Computed values

Within HSE06@PBE, a sheet of ZrSnN2Cl2 [C2/m] (1 layer) is found to have an ionization potential (IP) of 7.9 eV. A film, in (110) orientation, of ScN (slab thickness of about 10 Å) was studied in revPBE, where its ionization potential (IP) equals 2.8 eV. Within PBE, the (0 1 0) surface plane of SnGe$_2$STe$_2$ [Cm] (6.3 Å thick) is found to have an ionization potential (IP) of 4.8 eV. A sheet of InGaSeTe was studied in PBE (remark: doubtful), where its ionization potential (IP) equals 5.1 eV. The (1 1 0) surface plane of ordered Sn$_{0.5}$Ge$_{0.5}$O$_2$ [I4$_1$md] (7.0 Å thick) was studied in HSE06@PBE, where its ionization potential (IP) equals 9.3 eV. Within HSE06@PBE, an ultrathin sheet of GeSe is found to have an ionization potential (IP) of 4.8 eV. The (100) surface of InGa2PAs2 [I-4m2] (6.1 Å film) was studied in PBEsol, where its ionization potential (IP) equals 4.9 eV. In experiments on the (110) surface of GaSb (F-43m), the ionisation energy is 4.79 eV (single crystal, (110) face, 1x1 surface). Within PBE+D3(BJ), the (1 1 0) surface plane of GaSb (13.0 Å thick) is found to have an ionization potential (IP) of 4.5 eV. Within HSE06, the (11$\bar{2}$0) surface plane of K$_4$ZnP$_2$ [R$\bar{3}$m] (5.7 Å thick) is found to have an ionization potential (IP) of 2.3 eV. In the lab, Sb2Se3 (orthorhombic, Pbnm setting, Pnma) shows an ionisation energy of 5.13 eV ((100) face, XPS valence band edge and secondary electron cut-off). Within r2SCAN0, an ultrathin sheet of Sb$_2$Se$_3$ [Pnma] (1 ML) is found to have an ionization potential (IP) of 6.0 eV. Within LAK, an ultrathin sheet of CdCl$_2$ [R$\bar{3}$m] (1 ML) is found to have an ionization potential (IP) of 8.5 eV. Within PBEsol, the (1 0 0) surface plane of ordered Si$_{0.5}$Sn$_{0.5}$ [Ama2] (hydrogen-terminated film, 8.4 Å thick) is found to have an ionization potential (IP) of 4.6 eV.